wurtzite CdS [P63mc], +4.5% biaxial strain in the (0001) plane; LDA; volume 25.1 Å³/atom [experiment: unstrained CdS (P63mc): volume 25.12 Å³/atom (diffraction)]
Cd3HgS4 (cadmium mercury sulfide) [P-43m, No. 215]; AM05; volume 25.4 Å³/atom
CaF2-type PtAl2, -2.4% uniaxial strain along [111]; rVV10+SOC (remark: without LO-TO splitting); highest zone-center phonon 280 cm-1
Ir-Zn-Cu-Ga compound IrZnCuGa [F-43m, No. 216]; PET-OMAD-S (machine-learned potential); lowest optical phonon at the zone centre (negative if imaginary) 123.9 cm⁻¹
ZnMgPtSb (zinc magnesium platinum antimonide) [F-43m, No. 216]; r²SCAN+SOC; formation energy -0.15 eV/atom
VNb4N5 [P-6m2]; r2SCAN; formation energy -1.30 eV/atom
Ti2CuPd5 [I4/mmm], -2.4% biaxial strain in the (001) plane; CHGNet 0.3.0 (machine-learned potential) (remark: without LO-TO splitting); highest zone-center phonon 202 cm-1
Cd2ZnS2Te [Imm2]; PBEsol; elastic Debye temperature 219.3 K
orthorhombic BeSiN2 [Pna2_1, No. 33], -0.8% biaxial strain in the (001) plane; BLYP; computed smallest direct gap 5.615 eV
Y2B (yttrium boride) [R-3m, No. 166]; PBEsol; volume 24.1 Å³/atom
Cu2InGaTe4 (copper indium gallium telluride) [I-42m, No. 121]; r2SCAN; formation energy -0.35 eV/atom
Co-Hf-Ga compound Co2HfGa [P4/mmm, No. 123], +1.5% biaxial strain in the (001) plane; PBEsol+DMFT; computed band gap 0.00 eV
CaSnAs2O8 [C2/m]; DD-RSH-CAM; computed smallest direct gap 6.707 eV
NiS2 (nickel sulfide) [Pnnm, No. 58], on the lattice of NiSe2; LDA; lowest optical phonon at the zone centre (negative if imaginary) 83.96 cm⁻¹
Li3NbO4 [I4/mmm]; HSE06; volume 8.9 Å³/atom [experiment: Li3NbO4 (C2/m): volume 9.48 Å³/atom (300 K, diffraction)]
LuScTe2BrCl [Pmm2, No. 25], +1.5% biaxial strain in the (001) plane; r²SCAN+D3(BJ); energy relative to the unstrained cell 4.302 meV/atom; mean in-plane stress, positive in tension 1.437 GPa
W-Al compound W3Al4 [I4/mmm, No. 139]; r2SCAN; elastic constant C33 288.8 GPa; elastic constant C44 146.1 GPa; Poisson's ratio (Hill average) 0.288
Zr5C2N3 [P-6m2, No. 187], on the lattice of Nb5C2N3; HISS; computed band gap 0.00 eV
chalcopyrite ZnSnN2 [I-42d], +1% uniaxial strain along [001]; PBEsol; energy relative to the unstrained cell 0.440 meV/atom; uniaxial stress, positive in tension 1.121 GPa
InAl3N4 [Pm], +1% biaxial strain in the (010) plane; r2SCAN; longest distance from N to its first shell of neighbours 2.171 Å; strain normal to the (010) plane -0.611 %
Hf-Ir-Au compound Hf4IrAu [P4/mmm, No. 123]; HSE06; volume 19.7 Å³/atom
1T-MoTe2; BEEF-vdW; lowest optical phonon at the zone centre (negative if imaginary) 107.6 cm⁻¹
Sr4SnP (strontium tin phosphide) [P4/mmm, No. 123]; PET-MAD-S 1.6 (machine-learned potential); formation energy -0.82 eV/atom
W-Nb-Ru-Cu compound WNbRuCu [P2/m, No. 10]; LDA; computed band gap 0.00 eV